Task: estimate the PBEsol result for Ca2Zr3O8 in C2/m (remark: doubtful).
Answer: orientationally averaged effective hole mass (harmonic average) 1.953 m_e

Q: What does PBEsol give for CaPt3ZnAl in P2/m?
A: The lowest zone-center optical phonon frequency (negative if imaginary) is 62.14 cm⁻¹.

Q: What does r²SCAN+D3(BJ) give for Cs6B2SO5 in Pm?
A: The mixing energy relative to Cs3BO3 and Cs3BS3 in the P63/m structure is 3.267 meV/atom.

Q: What does HSE06 give for LiScNiSn intermetallic in F-43m?
A: The theoretical energy gap is 0.66 eV.

Task: estimate the PBEsol result for Ag2SiSe3 in P21/c (-3.6% strain applied along the [010] axis).
Answer: lowest zone-center optical phonon frequency (negative if imaginary) 25.45 cm⁻¹

Task: estimate the PBEsol result for TaAu2 intermetallic in P63/mmc.
Answer: bulk modulus 209 GPa

Task: estimate the HSE06 result for Sn2OH2 in C2/m (using the Sn2OF2 cell parameters).
Answer: theoretical energy gap 0.70 eV

Q: What does HSE06 give for ordered Mg0.5Zn0.5O in P4/mmm (P = 15 GPa)?
A: The theoretical lowest direct bandgap is 5.266 eV.
When Mg0.5Zn0.5O (alloy, P63mc) is measured, the band gap is 4.5 eV (film).

Q: What does r²SCAN give for Ca3Mg intermetallic in Pm-3m (remark: without LO-TO splitting)?
A: The ω_max(Γ) is 193 cm⁻¹.

Task: estimate the SG4 result for ZnRh2In intermetallic in Fm-3m.
Answer: lowest zone-center optical phonon frequency (negative if imaginary) 172.3 cm⁻¹

Task: estimate the r²SCAN result for ordered Mg0.5Zn0.5Zr3O in Fm-3m (remark: doubtful: the cell and its end members may not have kept one structure).
Answer: mixing energy relative to MgZr3O and ZnZr3O in the Pm-3m structure 7.457 meV/atom

Task: estimate the PBEsol result for NiCu intermetallic in C2/m.
Answer: V/N 10.8 Å3/atom

Q: What does MACE-MPA-0 (machine-learned potential) give for Rh3CuNi4 intermetallic in P4/mmm (using the Rh3CuAl4 cell parameters) (remark: without LO-TO splitting)?
A: The ω_max(Γ) is 180 cm⁻¹.

Q: What does PBEsol give for BaCu3O4 in Cmmm (+2% biaxial strain in the (010) plane)?
A: The lowest zone-center optical phonon frequency (negative if imaginary) is 94.88 cm⁻¹.

Task: estimate the PET-OMAD-S (machine-learned potential) result for Mg2TiO4 (magnesium titanium oxide) in C2/m.
Answer: V/N 11.6 Å3/atom

Q: What does optB86b-vdW give for As2Se3 in P-3m1 ((0001) in-plane biaxial strain of +1.6%)?
A: The strain energy E_s is 4.133 meV/atom and the avg. in-plane stress (+ = tension) is 1.761 GPa.

Task: estimate the PET-OMat-S (machine-learned potential) result for HgGa4Bi4Te in R3m.
Answer: lowest zone-center optical phonon frequency (negative if imaginary) 18.23 cm⁻¹

Task: estimate the HSE06 result for Y4C2SbP in P-6m2.
Answer: V/N 20.9 Å3/atom

Task: estimate the PBEsol result for SrPbF6 (strontium lead fluoride) in Fm-3m.
Answer: theoretical lowest direct bandgap 3.835 eV

Task: estimate the PET-MAD-S 1.6 (machine-learned potential) result for Cs2K2H3Br in Pmmm.
Answer: Debye temperature Θ_D from the average sound velocity 171.0 K

Q: What does r²SCAN give for TiCoAgCu intermetallic in F-43m?
A: The total magnetic moment per atom is 0.27 Bohr magnetons per atom.

Task: estimate the HSE03 result for Y3GaC (yttrium gallium carbide) in Pm-3m.
Answer: theoretical energy gap 0.00 eV

Task: estimate the MACE-MPA-0 (machine-learned potential) result for Nb3Fe3Ni3In2Ga in Imm2.
Answer: maximum zone-centre phonon frequency ω_max of the modelled cell 229.7 cm⁻¹ and mixing energy relative to NbFeNiGa and NbFeNiIn in the F-43m structure -1.999 meV/atom

Task: estimate the PBEsol result for Be2Cd2Se3Te in Pm.
Answer: orientationally averaged effective hole mass (harmonic average) 0.272 m_e, Hill-averaged shear modulus G_H 22.18 GPa, VRH Young's modulus 58.54 GPa, Hill-averaged Poisson ratio 0.320 and longitudinal wave velocity of the polycrystalline aggregate 3.947 km s⁻¹

Task: estimate the rVV10 result for HfZrS2Te2 in Cm (+1% biaxial strain in the (100) plane).
Answer: V/N 27.9 Å3/atom

Task: estimate the HSE06 result for MgTa3B8 (magnesium tantalum boride) in P6/mmm.
Answer: theoretical energy gap 0.00 eV

Task: estimate the r²SCAN result for Ca2AuPd intermetallic in P4/mmm.
Answer: e-ph resistivity at 300 K (I ∥ ab) 11.50 micro-ohm cm, phonon-limited electrical resistivity ρ_c at 300 K 10.16 micro-ohm cm, electron-phonon coupling strength λ 0.276 and electron mean free path at 300 K 14.00 nm

Q: What does r²SCAN give for ordered Hf0.5Zr0.5Cu in P4mm?
A: The V/N is 17.0 Å3/atom.

Task: estimate the PBEsol result for Li2ReBr6 (lithium rhenium bromide) in R-3 (remark: not the ground state; doubtful).
Answer: orientationally averaged effective hole mass (harmonic average) 1.971 m_e

Task: estimate the HSE06 result for ordered Mg0.5Zn0.5KH3 in Fm-3m.
Answer: theoretical energy gap 1.48 eV

Q: What does BEEF-vdW give for Ge3Si2C in I-4m2 (P = 2.5 GPa)?
A: The theoretical energy gap is 0.00 eV.

Q: What does HSE06 give for L12 TiIr3 in Pm-3m (+2% biaxial strain in the (001) plane, other dimensions held)?
A: The lowest zone-center optical phonon frequency (negative if imaginary) is 118.8 cm⁻¹.